First-principles data

Calculations on Zr3GeO8 (I-42m) (ε_biax = -2% in the (110) plane) with DFT-PBEsol yield a cell volume per atom of 11 Å³/atom. Experimentally, unstrained Zr3GeO8 (I-42m) has a volume of 10.91 Å³/atom (diffraction). With mBEEF, we obtain for BaPdGeSi2 (I4mm) a cell volume per atom of 20 Å³/atom. With DFT-PBEsol, we obtain for cubic antiperovskite Sr3SnO a cell volume per atom of 27 Å³/atom. Calculations on MgAl2GeN4 (Pm) with DFT (LDA) yield a cell volume per atom of 11 Å³/atom. With GFN1-xTB (tight binding), we obtain for 3R-MoSe2 (R3m) (ε_biax = +2.4% in the (0001) plane) (remark: doubtful: it relaxed to a cell whose proportions differ from the given one's by over 8%) a cell volume per atom of 21 Å³/atom. With DFT-r2SCAN, we obtain for Ba2IrZnO6 (Fm-3m) (external pressure of 6 GPa) (remark: not the ground state) a cell volume per atom of 13 Å³/atom. Calculations on HgZn2Se3 (C2) with DFT (LDA) yield a cell volume per atom of 21 Å³/atom. Calculations on NbAl3 (P63/mmc) with DFT-HSE06 yield a cell volume per atom of 16 Å³/atom. Calculations on ordered Ga0.5Al0.5N (P-4m2) (external pressure of 2.5 GPa) with PET-MAD-S 1.6+D3(BJ) (machine-learned potential) yield a cell volume per atom of 11 Å³/atom. With DFT-r2SCAN, we obtain for BaCuIn (P-6m2) a cell volume per atom of 30 Å³/atom. Calculations on Ru5Ni (P-6m2) (external pressure of 10 GPa) with HSEsol yield a cell volume per atom of 12 Å³/atom. With MS-PBEl, we obtain for NbIrCo (P63/mmc) a cell volume per atom of 14 Å³/atom. Calculations on Sr2CuO4 (I4/mmm) (external pressure of 16 GPa) with DFT-r2SCAN yield a cell volume per atom of 12 Å³/atom. With DFT-PBEsol, we obtain for Mo2RuAl (Immm) a cell volume per atom of 14 Å³/atom. Calculations on Ba3SnS4 (Pmm2) (external pressure of 2 GPa) with DFT-r2SCAN yield a cell volume per atom of 29 Å³/atom. With SOGGA, we obtain for ZrSc7Sb4 (I-42m) a cell volume per atom of 22 Å³/atom. Calculations on GaB4As4Sb (Imm2) with PET-MAD-S 1.6 (machine-learned potential) yield a cell volume per atom of 16 Å³/atom. With DFT-r2SCAN, we obtain for SrCaPt3Zn (R3m) (-1.5% axial strain in the [1-100] direction) a cell volume per atom of 19 Å³/atom. With DFT (LDA), we obtain for In4NP2Sb (P3m1) a cell volume per atom of 24 Å³/atom. With BEEF-vdW, we obtain for cubic CsCdCl3 (Pm-3m) a cell volume per atom of 31 Å³/atom. Measurements on it find a volume of 28.12 Å³/atom (diffraction). Calculations on BaLiSi (P63/mmc) with DFT-HSE06 yield a cell volume per atom of 29 Å³/atom. With DFT-r2SCAN, we obtain for CaIn2TiO6 (R3) (external pressure of 6 GPa) a cell volume per atom of 12 Å³/atom. With DFT-r2SCAN, we obtain for TiZnBi (I4/mmm) a cell volume per atom of 20 Å³/atom. Calculations on K2AgRhF6 (Fm-3m) with BLYP yield a cell volume per atom of 17 Å³/atom.